Simulation summary

TiSi [Cmmm], (100) surface, 5.4 Å film
functional: r2SCAN+rVV10
vacuum work function: 4.01 eV

Ti2ZrCN2 [P3m1], (11-20) surface, 9.3 Å film
functional: DFT-PBEsol
vacuum work function: 3.24 eV

Co2GaAl [P4/mmm], (110) surface, 4.1 Å film
functional: DFT-PBE
vacuum work function: 4.74 eV

CoPtAl$_{2}$ [P2$_{1}$], (001) slab, 4.7 Å slab
functional: DFT-PBEsol
vacuum work function: 4.49 eV

CoNiSi$_{2}$ [Pmn2$_{1}$], (010) slab, 15.5 Å slab
functional: RPBE
vacuum work function: 4.64 eV

hcp Y [P63/mmc], (10-10) surface, 9.3 Å film
functional: DFT-r2SCAN
vacuum work function: 3.37 eV
observed: Y (P63/mmc): work function 3.1 eV (photoelectric measurement)

Th$_{2}$Cu [I4/mcm], (101) slab, 4.4 Å slab
functional: DFT-r2SCAN
vacuum work function: 3.11 eV

HfZrAl6 [I4mm], (100) surface, 8.0 Å film
functional: DFT-PBE
vacuum work function: 4.41 eV